Computed values

LiBaSr2Sc2GaAs2O5 [#119] by r2SCAN meta-GGA -> cell volume per atom 17 A^3/atom
InSiPS2 [#3] by r²SCAN+rVV10 -> cell volume per atom 23 A^3/atom
La3FeAl2O9 [#165] by r²SCAN+U -> cell volume per atom 11 A^3/atom
SnRu2Se4 [#12] by r²SCAN+rVV10 -> cell volume per atom 20 A^3/atom
WBi [P2/m] by r²SCAN+rVV10 -> cell volume per atom 25 A^3/atom
InTaS4 [#10] by r²SCAN+rVV10 -> cell volume per atom 22 A^3/atom
Na4Li7Cu3SnTe9 [#20] by HSEsol -> cell volume per atom 25 A^3/atom
Mg3B6C8 [C2/c] by r2SCAN meta-GGA -> cell volume per atom 9 A^3/atom
BaZnGe3 [#62] by r2SCAN meta-GGA -> cell volume per atom 24 A^3/atom
CsNa2YBi2 [#26] by r2SCAN meta-GGA -> cell volume per atom 39 A^3/atom
LiCaP [#189] by LAK -> cell volume per atom 19 A^3/atom
AgSbSe [#61] by r²SCAN+rVV10 -> cell volume per atom 26 A^3/atom
Al2VO4 [#5] by HSE06 hybrid DFT -> cell volume per atom 10 A^3/atom
VCr2CoAs3 [P-3m1] by r²SCAN+rVV10 -> cell volume per atom 15 A^3/atom
CuInO [#1] by r2SCAN meta-GGA -> cell volume per atom 14 A^3/atom
ZnTa2O5 [#141] by r2SCAN meta-GGA -> cell volume per atom 13 A^3/atom
CoRhBi [#194] by r²SCAN+rVV10 -> cell volume per atom 16 A^3/atom
LaCu3O6 [#12] by r2SCAN meta-GGA -> cell volume per atom 13 A^3/atom
CoIr2S5 [C2/c] by r²SCAN+rVV10 -> cell volume per atom 16 A^3/atom
Bi2Se3 [P21/m] by r²SCAN+rVV10 -> cell volume per atom 31 A^3/atom [measured: Bi2Se3 (R-3m): volume 28.38 Å³/atom (diffraction)]
BaRhCuGe2 [I-4m2] by r²SCAN+rVV10 -> cell volume per atom 21 A^3/atom
Mg2HfAs [#129] by r²SCAN+rVV10 -> cell volume per atom 20 A^3/atom
LiMg2FeTe4 [#121] by r2SCAN meta-GGA -> cell volume per atom 32 A^3/atom
PrY3H6 [#164] by r²SCANh -> cell volume per atom 14 A^3/atom